When HfO2 [P-3m1] is calculated with PBE+D3(BJ), the volume per atom is 13.9 Å³ per atom. In the lab, HfO2 (P21/c) shows a volume of 11.53 Å³/atom (diffraction).
We ran PBEsol on Sr2ZrTiO6 [P4/mmm] and found that its volume per atom is 13.0 Å³ per atom.
We ran PBE on CdTe (+1% (111) biaxial strain) and found that its volume per atom is 36.7 Å³ per atom. Experimentally, unstrained CdTe (F-43m) has a volume of 34.01 Å³/atom (diffraction).
We ran PBE on SnCdSe$_2$ [P4/mmm, tetragonal] (+1.2% uniaxial strain parallel to [001]) and found that its volume per atom is 25.8 Å³ per atom.
When Hg$_2$ZnTe$_3$ [C2, monoclinic] (-1% (001) biaxial strain) is calculated with RPBE+D3, the volume per atom is 30.0 Å³ per atom.
We ran revPBE on ordered Sn$_{0.5}$Si$_{0.5}$O$_2$ [F$\bar{4}$3m, cubic] and found that its volume per atom is 23.7 Å³ per atom.
We ran PBEsol on Y$_3$CF$_5$ [P$\bar{6}$2m, hexagonal] (at p = 6 GPa) and found that its volume per atom is 13.1 Å³ per atom.
When ordered Cd$_{0.5}$Zn$_{0.5}$Se [P3m1, trigonal] (+1.5% uniaxial strain parallel to [0001]) is calculated with PBE+D3(BJ), the volume per atom is 25.9 Å³ per atom.
When NbSiC2 [R3m] (-0.75% uniaxial strain along [1-100]) is calculated with PET-OMAD-S (machine-learned potential), the volume per atom is 12.1 Å³ per atom.
When In$_2$AlSb$_3$ [P3m1, trigonal] (-1% uniaxial strain parallel to [11$\bar{2}$0]) is calculated with LAK, the volume per atom is 34.9 Å³ per atom.
When ThCr2Si2-type BaRu$_2$As$_2$ is calculated with PBEsol, the volume per atom is 20.8 Å³ per atom.
We ran PBE on Zn6WO8 [Fm-3m] (at 4 GPa) and found that its volume per atom is 11.1 Å³ per atom.
When ordered W$_{0.125}$Mo$_{0.875}$N [Cm, monoclinic] (-3% (010) biaxial strain) is calculated with SevenNet-0 (machine-learned potential), the volume per atom is 10.1 Å³ per atom.
When TiReS$_4$ [P$\bar{6}$m2, hexagonal] (at p = 2 GPa) is calculated with PBE+D3(BJ), the volume per atom is 17.0 Å³ per atom.
We ran MACE-MPA-0+D3(BJ) (machine-learned potential) on PtS$_2$ [P$\bar{3}$m1, trigonal] (+3% uniaxial strain parallel to [1$\bar{1}$00]) (remark: doubtful: it relaxed to a cell whose proportions differ from the given one's by over 8%) and found that its volume per atom is 18.3 Å³ per atom. In experiments on unstrained PtS2 (P-3m1), the volume is 18.26 Å³/atom (diffraction).
We ran PET-OMAD-S (machine-learned potential) on CoAs$_2$ [Pnnm, orthorhombic] and found that its volume per atom is 15.1 Å³ per atom. In experiments on CoAs2 (P21/c), the volume is 15.42 Å³/atom (diffraction).